Computed values

Cu2CdSnS4 (space group P1) | DFT-r2SCAN | volume: 21.4 Å³/atom
lithium gallium disulfide (space group #122) | DFT-HSE06 | volume: 20.0 Å³/atom; vs experimental value: LiGaS2 (Pna21): volume = 20.01 Å³/atom (diffraction)
CdHg₃MgSe₅ (space group #44) | DFT-PBEsol | volume: 28.3 Å³/atom
LaNi₄Ga₂Al (space group #166) | DFT-r2SCAN | volume: 15.0 Å³/atom
B2 uranium monoarsenide | DFT-r2SCAN | volume: 22.1 Å³/atom; vs experimental value: UAs (Fm-3m): volume = 23.96 Å³/atom (diffraction)
BaMn2Ge2 (space group I4/mmm), no spin | DFT-PBEsol | volume: 19.5 Å³/atom
In₅AlP₆ (space group #6), +0.75% isotropic strain within the (010) plane | DFT-HSE06 | volume: 25.0 Å³/atom
Ca₄AgSnN₂ (space group #38) | MACE-MPA-0 (machine-learned potential) | volume: 21.4 Å³/atom
HfW₂AlC₂ (space group #194) | DFT-PBEsol | volume: 12.7 Å³/atom
AgI₃ (space group #166), at p = 4.5 GPa | GFN1-xTB (tight binding) | volume: 33.3 Å³/atom
C2HCl5 (space group Pnma), at 1.5 GPa | r2SCAN+D3(BJ) | volume: 19.0 Å³/atom
Sr₄Al₅Si (space group #38) | DFT-HSE06 | volume: 29.3 Å³/atom
BeHg4Te5 (space group I-4), +2.4% biaxial strain in the (001) plane | optPBE-vdW | volume: 34.4 Å³/atom
PtAu₂Ni₄ (space group #65) | MACE-MPA-0 (machine-learned potential) | volume: 14.1 Å³/atom
PdAuSb₂ (space group #164) | DFT-r2SCAN | volume: 22.2 Å³/atom
WTi₂O₆ (space group #162) | SCAN | volume: 10.5 Å³/atom